First-principles data

- B$_{4}$PAsBi$_{2}$ (R3m, no. 160): r2SCAN mean atomic volume 16.5 Å³ per atom
- CaSnSeS (I$\bar{4}$m2, no. 119): B3PW91 mean atomic volume 25.6 Å³ per atom
- LiC6 (P6/mmm): PET-OMat-S (machine-learned potential) mean atomic volume 8.7 Å³ per atom
- Cs$_{4}$Au$_{2}$AsP (Amm2, no. 38): r2SCAN mean atomic volume 36.2 Å³ per atom
- chalcopyrite copper gallium telluride: PET-OMAD-S (machine-learned potential) mean atomic volume 26.9 Å³ per atom
- ordered Sn0.5Ge0.5Se0.125S0.125Te0.75 (No. 2): PBEsol mean atomic volume 26.8 Å³ per atom
- TaIr (I4$_{1}$/amd, no. 141): LDA mean atomic volume 15.4 Å³ per atom; vs measured: TaIr (Pmma): volume = 15.47 Å³/atom (diffraction)
- antifluorite dimagnesium carbide: PBEsol mean atomic volume 13.3 Å³ per atom